Compound; Symmetry; System; measured; Theory; Remark; Result
orthorhombic ZnGaAlO4; Imma, orthorhombic; -; -; DFT-PBE; -; average volume per atom 10.3 A^3/atom
Al2BAs3; P3m1; -; -; DFT-r2SCAN; -; "theoretical max. energy gap near E_F 0.501 eV; theoretical ε(lowest unoccupied) − ε(highest occupied) 0.501 eV"
ilmenite-type NbLiO3; R-3, rhombohedral; -; volume = 11.26 Å³/atom (diffraction); PET-OMAD-S (machine-learned potential); -; average volume per atom 11.0 A^3/atom
monoclinic Ag2Mg; C2/m, monoclinic; neutral Ag monovacancy (site 2 of 3), 36-atom cell, Ag-rich; -; AM05; doubtful: it includes the strain energy of another functional's geometry; defect formation enthalpy ΔH_f 1.30 eV
hexagonal NbSiC2; P63mc, hexagonal; neutral C monovacancy (next to 3 Nb and 1 Si), 32-atom cell; -; DFT-PBE; -; "mean radial shift ⟨Δr⟩ of the defect's first neighbours (negative if inward) -0.117 Å; max. displacement of host atoms 0.175 Å"
Ti2WNbSi4; Pmm2; -; -; DFT-r2SCAN; -; "a-axis lattice constant 3.276 Å; unit-cell edge length b 7.828 Å; c 4.670 Å; ρ 6.723 g/cm^3; average nearest-neighbor distance ⟨d_NN⟩ 2.596 Å; average distance d_avg from Nb to the 12 nearest atoms 2.824 Å"
monoclinic AlGaIn4N6; Cm, monoclinic; -; -; DFT-PBEsol; -; bulk elastic modulus 154 GPa
AgHF2; R-3m; (11-20) surface, 5.5 Å film; -; PET-MAD-S 1.6 (machine-learned potential); -; specific surface energy 0.28 J m-2
InGaSeTe; R3m; sheet, 2 layers; -; PBE+D3(BJ); -; conduction-band effective mass 0.13 m_0
monoclinic CaBa2B2O6; C2/m, monoclinic; (100) surface, 4.2 Å film; -; AM05; -; valence band maximum below the vacuum level 3.08 eV
CsMoFeP2; I-4m2; (100) surface, 5.9 Å film; -; DFT-PBE; -; work function Φ 3.25 eV
W4SSe7; P3m1; -; -; rev-vdW-DF2; -; "a-axis lattice constant 3.285 Å; c 26.02 Å"
rhombohedral SnCaO3; R-3, rhombohedral; -; volume = 13.29 Å³/atom (diffraction); r2SCAN+rVV10; -; average volume per atom 13.3 A^3/atom
monoclinic ScSb3SeTe5; Cm, monoclinic; sheet, 2 layers; -; PBE+D3(BJ); doubtful; electron affinity (EA) 4.02 eV
trigonal ordered In0.5Ga0.5P; P3m1, trigonal; (11-20) surface, 6.0 Å film; -; DFT-PBEsol; -; electron affinity (EA) 4.51 eV
BiSb3Se3Te3; Cm; sheet, 2 layers; -; DFT-r2SCAN; doubtful; electron affinity (EA) 4.92 eV